DFT (LDA) gives Ag3AuS2 in R-3m (remark: doubtful: it relaxed to a cell whose proportions differ from the given one's by over 8%) a volume of 23.6 Å³/atom. Measurements on Ag3AuS2 (P4132) find a volume of 19.13 Å³/atom (diffraction).

DFT-HSE06 gives Sc2SeS in R-3m a volume of 18.8 Å³/atom.

DFT-PBEsol predicts that Mg2Zn3O5 in I4/mmm has a volume of 9.6 Å³/atom.

SevenNet-0 (machine-learned potential) predicts that LaAuCu2 in R3m has a volume of 20.4 Å³/atom.

DFT-PBEsol predicts that YNaS2 in P2/m has a volume of 23.3 Å³/atom. When YNaS2 (R-3m) is measured, the volume is 22.49 Å³/atom (302 K, diffraction).

r2SCAN-L predicts that MgPd2Al in Fm-3m has a volume of 14.9 Å³/atom.

DFT-r2SCAN gives β′-MoO3 a volume of 13.4 Å³/atom. In the lab, MoO3 (P21/c) shows a volume of 13.34 Å³/atom (diffraction).

DFT-r2SCAN gives ZrTiAu in Imma a volume of 18.9 Å³/atom.

MS0 gives Hg2Zn2S3Te in P3m1 a volume of 24.7 Å³/atom.

BEEF-vdW predicts that TiMo2Sb in P4_2/mmc has a volume of 16.9 Å³/atom.

PET-OMat-S (machine-learned potential) gives AlAsO4 in P3_121 (+1.5% (0001) biaxial strain) a volume of 14.9 Å³/atom. In experiments on unstrained AlAsO4 (P3121), the volume is 13.61 Å³/atom (173 K, diffraction).

HSEsol gives Ti3Os in Immm a volume of 15.3 Å³/atom.